Within optB88-vdW, ScGe$_2$SbSe$_5$ (space group P3m1) (+1.5% uniaxial strain along [1-100]) is found to have a calculated minimum direct band gap of 0.676 eV.
Within GW (G0W0 from PBE), Ag$_2$InScO$_4$ (space group P-3m1) is found to have a calculated minimum direct band gap of 2.751 eV.
Within LDA, MgHgZnTe3 (space group P3m1) (-4.5% biaxial strain in the (0001) plane, other dimensions held) is found to have a calculated minimum direct band gap of 0.645 eV.
InGa$_3$Te$_4$ (space group P3m1) was studied in HSE06@PBE, where its calculated minimum direct band gap equals 0.852 eV.
CdZnS2 (space group P-4m2) was studied in PBE, where its calculated minimum direct band gap equals 1.359 eV.
Within mBJ, Ga$_6$AlP$_2$As$_5$ (space group Cm) is found to have a calculated minimum direct band gap of 1.720 eV.
Li$_4$SiO$_4$ (lithium orthosilicate) (space group P-1) was studied in SCAN, where its calculated minimum direct band gap equals 5.738 eV.
Within PBE, CoSbS (cobalt antimony sulfide) (space group P2$_1$3) is found to have a calculated minimum direct band gap of 0.724 eV. In experiments on CoSbS (Pbca), the band gap is 0.62 eV (single crystal, 10 K, absorption edge in optical conductivity).